DFT results

TASK on r2SCAN geometries gives heavily N-doped Si<sub>3</sub>Ge (P-4m2) with 2.08% substitution on the Si sublattice (7.5×10²⁰ cm⁻³) (ordered alloy, periodic array of neutral dopants, site beside 4 Si, at the undoped r2SCAN lattice, site symmetry m, no spin-orbit coupling) (remark: not checked against measurements) a dopant-induced VB edge shift (host-core reference) of -0.047 eV, a band-unfolding weight of the VBM state of 88 %, a proportion of the VBM wavefunction residing on N of 2.0 %, an E<sub>v</sub>(minority spin) − E<sub>v</sub>(majority spin) of -0.034 eV, a CBM shift upon doping, with host-core alignment of 0.024 eV and a retained spectral weight at the conduction band minimum (CBM) of 95 %. r2SCAN on r2SCAN+rVV10 geometries predicts that a free-standing (101) slab of tetragonal (P42/nmc) ZrO<sub>2</sub> with 5 cation layers (indexed with a = 3.6 Å, b = 3.6 Å, c = 5.2 Å, 2 × (O → NH) per 45 Å² on each surface) (remark: not checked against measurements; sensitive to the arrangement of H) has a vacuum-level difference ΔE<sub>vac</sub> between the two sides (absolute value) of 0.00 eV. r²SCAN predicts that Rh5Ge3 (Pbam) (axes c < a < b) has a lattice parameter along the a axis of 5.480 Å, a cell parameter along the b axis of 10.491 Å and a c-axis lattice parameter of 3.946 Å. Experimentally, it has a = 5.42, b = 10.32, c = 3.96 Å (cell quoted from ICSD 42776, on the paper's own axes). harmonic transition-state theory on optB88-vdW//rev-vdW-DF2 gives dissociation of adsorbed O<sub>2</sub> into 2 adsorbed O atoms on Ru(10-15) at an O precoverage of 8.9 nm⁻² (surface cell area 1.35 nm²) (remark: the same calculation in rev-vdW-DF2 missed its lab check on clean surfaces' barriers; the layer rearranges into a higher form than its reference, and a lower one may exist; the search may have missed a lower arrangement of the layer) a base-10 logarithm of the forward reaction rate constant in s⁻¹ at 200 °C of 9.4, a base-10 logarithm of the forward reaction rate constant in s⁻¹ at 300 °C of 10.0, a base-10 logarithm of the forward reaction rate constant in s⁻¹ at 400 °C of 10.5 and a log10(k<sub>rev</sub>/s⁻¹) at 300 °C, per site at unit coverages of -6.6. HISS + one-dimensional multiphonon theory with HSE06 coupling predicts that Au on Si's site next to interstitial F in diamond cubic Si (Fd-3m) (net spin 1 μB at charge +1 and 2 μB at charge 0) (remark: it has rearranged away from the named sites; the spin is unsure; from an extrapolated curve; other routes probably dominate; such values missed their lab check badly, and real capture can be far faster) has a σ<sub>p</sub>(T = 300 K) for direct multiphonon capture of a hole at a defect of charge 0 of 6.8e-18 cm². PBE0-D3(BJ)//ωB97X-D3(BJ) gives the gas-phase adduct of AlCl₃ with HI preceding protonolysis to AlCl₂I and HCl (singlet state) (remark: not checked against measurements) an enthalpy change from the free reactants at 298 K of -38.6 kJ mol⁻¹. ωB97M(2)//PBE0-D3(BJ) predicts that the gas-phase reaction InMeF2 → InF2 + Me (remark: not checked against measurements) has a bond dissociation enthalpy at 298 K of 270.3 kJ mol⁻¹. B2GP-PLYP-D3(BJ)//ωB97X-D3(BJ) gives the gas-phase dissociative ionization e⁻ + Ru(CO)4(PMe3) → Ru(CO)4⁺ + PMe3 + 2 e⁻ (remark: not checked against measurements) a thermodynamic energy threshold E<sub>thr</sub> at 0 K of 9.99 eV. CCSD(T)//ωB97X-D3(BJ) gives the reaction CH<sub>3</sub>CHF(g) → CHF(g) + CH<sub>3</sub>(g) (parent molecule: 1-fluoroethyl radical) (remark: not checked against measurements) a bond cleavage energy at 0 K of 3.69 eV. CCSD(T)//PBE0-D3(BJ) predicts that the gas-phase reaction Al(N(CH3)2)(C2H5)2 → Al(C2H5)2 + N(CH3)2 (remark: not checked against measurements) has an enthalpy change for the reaction at 298 K of 399.8 kJ mol⁻¹. LAK on r2SCAN geometries gives an O atom (bonded to 1 Ga and 2 Zn at 1.87 to 1.95 Å) in amorphous InGaZnO4 (cooled at 3 K/ps) (defect-free, quenched sample 8) (remark: such values missed their lab check; a learned potential made the glass) a ¹⁷O quadrupole coupling C_Q (eQV_zz/h) of -3.57 MHz. scalar-relativistic r2SCAN predicts that an isolated pair of neutral La and Lu atoms (lowest electronic state found) has a highest occupied orbital eigenvalue ε<sub>H</sub> at 0.9 Å of -3.79 eV, a highest occupied orbital eigenvalue ε<sub>H</sub> at 1 Å of -3.57 eV, a highest occupied orbital eigenvalue ε<sub>H</sub> at 1.1 Å of -3.48 eV, a highest occupied orbital eigenvalue ε<sub>H</sub> at 1.2 Å of -3.49 eV, a highest occupied orbital eigenvalue ε<sub>H</sub> at 1.3 Å of -3.30 eV and a highest occupied orbital eigenvalue ε<sub>H</sub> at 1.4 Å of -3.47 eV. DLPNO-CCSD(T)/CBS//B3LYP-D4 plus ωB97M-V/SMD solvation predicts that the aqueous cleavage of the Si-H bond of Si(SiH3)3-H (a cluster model of silicon) by water (helped by F⁻) (plus 3 explicit H2O, etchant conc. 1 M, proceeding associatively on a path other than the lowest found) (remark: this method missed its lab check) has a ΔG‡(25 °C, largest rise from reactants or any earlier minimum) of 161.1 kJ mol⁻¹. r2SCAN+rVV10 predicts that polar orthorhombic (Pca21) ZrO2 with La on 3.12% of the cation sites and Ta on 3.12% of the cation sites (stress-free, one quasi-random Zr30LaTaO64 cell, uniform polarization reversal with the polar and spacer layers swapping roles) (remark: not checked against measurements) has an energy difference between the reversed and initial states at fixed dopant positions of 0.0 meV per formula unit and a P<sub>s</sub> = ΔP/2 along the c axis of 52.6 μC/cm2. r2SCAN+rVV10//rev-vdW-DF2 predicts that the reaction Al(dmap)Cl* → AlCl* + dmap* on Al-terminated θ-CuAl2(001) (dmap: 1-dimethylamino-2-propoxide) (remark: the same calculation in rev-vdW-DF2 missed its lab check; DFT didn't follow the whole path) has a barrier height from the adsorbed reactant to the transition state of 1.16 eV. ωB97X-D3(BJ) gives the transition state of the gas-phase ligand exchange Ir(acac)(cod) + SiH2Cl2 → Ir(cod)Cl + SiH2ClOC(CH3)(CHC(CH3)(O)) (singlet path; acac: acetylacetonate, cod: 1,5-cyclooctadiene) a Si-O distance (forming bond) of 1.80 Å and a BO_Mayer(Si–O) of the forming bond of 0.68. r2SCAN+rVV10 gives monoclinic (P21/c) Hf0.5Zr0.5O2 with Ti on 6.25% of the cation sites (clamped to the polar phase's (111) plane at +2% biaxial strain, in its own lowest orientation, one quasi-random Hf15Zr15Ti2O64 cell) (remark: not checked against measurements) an average clamped static dielectric constant of 21.3, a clamped out-of-plane static dielectric constant, long axis tilted ~55° and 2-fold axis ~55° from the film normal, the normal lying within the obtuse angle of 22.2, an average ion-clamped dielectric constant ε<sub>∞</sub> of 5.00, an ε<sub>min</sub>^S (static, smallest principal value) of 17.3, an intermediate principal value of the clamped static dielectric tensor of 22.8 and an ε<sub>max</sub>^S (static, largest principal value) of 23.7. r2SCAN ΔSCF on r2SCAN+rVV10 geometries gives a C atom (in a molecule with no bond to the surface; bonded to 2 H, O and C) of intact adsorbed EtOH on α-cristobalite SiO<sub>2</sub>(101) surface with 4.9 single silanol groups per nm² (adsorbed at a surface density of 0.61 × 10¹⁴ per cm²) (remark: not checked against measurements) a core-level C 1s binding-energy shift (relative to C bonded to 2 H, O and C in gaseous EtOH) of 0.26 eV, an initial-state part of the C 1s shift (relative to C bonded to 2 H, O and C in gaseous EtOH) of 0.98 eV and a final-state (screening) part of the C 1s shift (relative to C bonded to 2 H, O and C in gaseous EtOH) of -0.72 eV. HSE06 ΔSCF on r2SCAN geometries gives an In atom (with a share of the trapped electrons; neighbours O at 2.12, 2.13, 2.14 and 2.19 Å; nearest metal In at 3.02 Å; 1.69 Å from the defect) at an O vacancy (charge 0; the missing O was bonded to 4 In; nearest metals In at 1.7 Å, In at 1.9 Å, In at 2.1 Å, In at 2.6 Å and Zn at 3.2 Å) in amorphous phase of In-Ga-Zn-O with 5:1:3 cation stoichiometry (remark: not checked against measurements; a learned potential made the glass; it may ionize in a larger cell) an In 3d chemical shift in binding energy, referenced to the average of all In sites in the defect-free film of -0.49 eV. RPBE//rev-vdW-DF2 predicts that surface-bound CNH on silicon-terminated tetragonal WSi<sub>2</sub>(112) (remark: the same calculation in rev-vdW-DF2 missed its lab check; the surface itself rearranges) has an E<sub>form</sub> (ref. CH<sub>4</sub>(g), NH<sub>3</sub>(g), H<sub>2</sub>(g)) of 2.66 eV. HSE06 on r2SCAN geometries predicts that an O atom (bonded to 2 In, 1 Ga and 1 Zn; 2.94 Å from the defect) at an O vacancy (charge 0; the missing O was bonded to 1 Ga and 3 Zn; nearest metals Zn at 1.5 Å, Zn at 1.6 Å, Zn at 1.6 Å, Ga at 2.7 Å and In at 3.5 Å) in amorphous In-Ga-Zn oxide (In:Ga:Zn = 1:2:1) (remark: such values missed their lab check; a learned potential made the glass) has a ¹⁷O quadrupole coupling C_Q (eQV_zz/h) of -2.97 MHz. r2SCAN+rVV10 predicts that the reaction Si-H + HCl → Si-Cl + H2 of one molecule with one Si-H bond in Si<sub>40</sub>C<sub>44</sub>H<sub>60</sub> model of a-SiC:H at 42 at% H (at one 1.49 Å bond picked for a low transition state and for a low product, with the attacked Si bonded to 1 H and 3 C, and the leaving H to 1 Si, in the product) (remark: the glass is a bond-switching model) has a Si–Cl distance (attacked atom to the molecule's Cl) of 2.10 Å. r2SCAN+rVV10//rev-vdW-DF2 predicts that the reaction Ni(tmeda)* → Ni(CH3N(CH2)CH2CH2N(CH3)CH3)* + H* on Al/Ni-terminated NiAl(110) (tmeda: tetramethylethylenediamine) (remark: the same calculation in rev-vdW-DF2 missed its lab check; the barrier may be too low, as DFT didn't follow the whole path) has a barrier height from the adsorbed reactant to the transition state of 0.96 eV. RPBE//r2SCAN+rVV10 predicts that the reaction SiCl2(g) → SiCl2* (addition to dangling bonds; the Si atom bridges the two sites) at the two atoms of one dimer (bare Ge and bare Ge) on clean Si(001) 2×1 (2.36 nm² surface cell) (remark: not checked against measurements) has an overall reaction energy, from the separated reactants to the product of -1.19 eV. TASK on r2SCAN+rVV10 geometries gives 2H-MoTe2 (P63/mmc) with Ta on 12.5% of the Mo sites (1.6×10²¹ cm⁻³) (bulk layered crystal, periodic array of neutral dopants, at the undoped r2SCAN+rVV10 lattice, no spin-orbit coupling) (remark: not checked against measurements) an energy of the conduction valley at K relative to the band edge (undoped host) of 0.027 eV, a change on doping in the energy of the conduction valley at K relative to the band edge of 0.043 eV, a depth of the valence valley at K below the valence band edge (undoped host) of 0.038 eV and a change on doping in the depth of the valence valley at K below the valence band edge of -0.059 eV. r²SCAN gives F on O's site next to a vacancy of O in monoclinic HfO2 (P21/c) (on the O site with 4 Hf neighbours at a mean 2.20 Å and the O site with 3 Hf neighbours at a mean 2.08 Å, net spin 1 μB at charge +2 and 0 μB at charge +1, in a metastable form at charge +2) (remark: the pair isn't bound at some charges; such values missed their lab check) a Franck–Condon shift d<sub>FC</sub> in charge state +2, from the geometry of charge state +1 of 0.94 eV, a Huang-Rhys parameter for charge state +2, from the relaxed geometry of charge state +1 of 29, an accepting-mode phonon energy ħΩ for charge state +2, along the +2/+1 configuration coordinate of 26 meV, a Franck–Condon shift d<sub>FC</sub> in charge state +1, from the geometry of charge state +2 of 0.94 eV, a Huang-Rhys parameter for charge state +1, from the relaxed geometry of charge state +2 of 28 and an accepting-mode phonon energy ħΩ for charge state +1, along the +2/+1 configuration coordinate of 27 meV. HSE predicts that a gallium–nitrogen divacancy in wurtzite GaN (P6<sub>3</sub>mc, No. 186) (spin state with total moment 1 μB for defect charge +1 and 0 μB for defect charge 0) (remark: the carrier changes its orbital on the way; such barriers missed their lab check, and real ones can be far lower) has a classical activation energy for electron capture at charge +1, from the CC diagram of 0.68 eV, a Marcus barrier for electron capture in charge state +1 of 0.79 eV and a hole capture barrier from Marcus theory (initial charge state 0) of 0.16 eV. DD-PBE0 predicts that Cl_O in amorphous In-Zn oxide (In:Zn = 5:1) (site: O, original coordination: 3 In (2.04, 2.11, 2.15 Å), Fermi level: CBM, reference states: ½Cl<sub>2</sub> and ½O<sub>2</sub>) (remark: a learned potential made the glass; not checked against measurements; one site in one model; includes a lasting rearrangement of the glass) has a formation energy in charge state -1 of 3.58 eV. PW6B95-D3(BJ)//ωB97X-D3(BJ) gives the reactant complex of the gas-phase reaction Si(CH3)3(OCH3) + Si(OH)3(Si(OH)3) → Si(CH3)3(Si(OH)3) + Si(OH)3(OCH3) (singlet; second reactant: a molecular model of an oxygen vacancy, which is an Si-Si bond; surface modeled: silica) (remark: not checked against measurements) an enthalpy change from the free reactants at 298 K of -36.6 kJ mol⁻¹. PBE0-D3(BJ) gives the gas-phase reaction RhCp(C4H6) → Rh(C4H6) + Cp (C4H6: butadiene) (remark: not checked against measurements) a bond dissociation enthalpy at 298 K of 427.1 kJ mol⁻¹ and a reaction entropy at 298 K and 1 bar of 221 J/(mol K). DFT-LDA predicts that Lu-doped wurtzite AlN with Lu on 8.33% of cation sites ((0001) film, equibiaxial strain +3%, one SQS realization (Al<sub>44</sub>Lu<sub>4</sub>N<sub>48</sub>), single polarization domain) (remark: not checked against measurements) has a piezoelectric coefficient e<sub>33</sub> of 2.63 C/m², a piezoelectric coefficient e<sub>31</sub> of -0.59 C/m², a piezoelectric coefficient e<sub>15</sub> of -0.15 C/m² and an e<sub>31</sub>,eff of a substrate-clamped thin film of -1.90 C/m². LC-ωPBE-D3(BJ)/SMD//B3LYP-D4 with no outer waters gives the aqueous ligand exchange [In(H<sub>2</sub>O)<sub>6</sub>]³⁺ + C<sub>2</sub>H<sub>2</sub>O<sub>2</sub>S²⁻ → [In(C<sub>2</sub>H<sub>2</sub>O<sub>2</sub>S)(H<sub>2</sub>O)<sub>4</sub>]⁺ + 2 H<sub>2</sub>O (ligand, in any protonation state: thioglycolate) (remark: the same calculation in ωB97M-V/SMD missed its lab check; the method's mean absolute error on like measurements is 8.8 log units) a log10 K<sub>assoc</sub> at T = 25 °C of 37.9.